Computed values

* Pd2MnTe4 [I41/amd]: HSE06 density of states within about 0.4 eV of the Fermi level 0.487 states/eV per atom, spin polarisation near the Fermi level -10.52 %, largest spin moment on one atom 4.075 μB
* Cu₈Au₂Ge [C2/m]: r2SCAN+SOC volume 13.6 Å³ per atom
* Cd₇Se₆Te [R3m], neutral Se vacancy (V_Se) (site 6 of 6), 42-atom simulation cell, with respect to the elemental phases: LDA defect formation energy 2.77 eV
* NiPdPtFe [I4̄m2], (100) facet, 5.7-Å-thick slab: r2SCAN work function 4.83 eV
* Al₃Sc₉O₂ [P3̄m1]: r2SCAN energy of formation -1.20 eV per atom
* LaNaS₂O₈ [P1̄], substitutional Eu impurity at the La site (Eu_La), on 1 of 4 sublattice sites: PBEsol computed widest gap near the Fermi level 3.567 eV, computed gap between filled and empty levels 0.037 eV
* HfK₂H₂F₄ [Amm2]: r2SCAN energy of formation -2.61 eV per atom
* Al₇Ga₅ [C2/m]: MACE-MPA-0 (machine-learned potential) (remark: without LO-TO splitting) top optical phonon 229 cm⁻¹
* Cu₆Pt [R3̄], (112̄0) facet, 10.2-Å-thick slab: HSEsol computed band gap 0.00 eV
* MnP-type platinum monosilicide, substitutional Pd impurity at the Pt site (Pd_Pt), Pd doping level: 6.25%: optB88-vdW density of states within about 0.4 eV of the Fermi level 0.239 states/eV per atom
* Pd₂RuTa [P4/mmm]: HSE06 density of states within about 0.4 eV of the Fermi level 0.479 states/eV per atom
* Hg₂MgSe₃ [Imm2], (100) facet, 10.8-Å-thick slab: SevenNet-l3i5 (machine-learned potential) surface energy 0.23 J/m²
* Ga₃VTi₄ [I4/mmm], substitutional Al impurity at the Ga site (Al_Ga) (8-fold site), on 1 of 12 sublattice sites: PBEsol substitution energy 0.28 eV
* ordered Mg₀.₂₅Cd₀.₅Hg₀.₂₅Te [P3m1]: HSE06 mean electron mass 0.09 electron masses
* Ga₄N₃As [Pmn2₁], neutral Ga vacancy (V_Ga) (site 2 of 4), supercell of 32 atoms: LDA density of states within about 0.4 eV of the Fermi level 0.237 states/eV per atom
* Bi₂MnTe₄ [P1̄], neutral Bi vacancy (V_Bi) (7-fold site), supercell of 28 atoms: r2SCAN (remark: not the ground state) computed widest gap near the Fermi level 0.583 eV, computed gap between filled and empty levels 0.000 eV [experiment: undoped Bi2MnTe4 (R-3m): band gap = 0.17 eV (single crystal, 30 K, infrared interband onset)]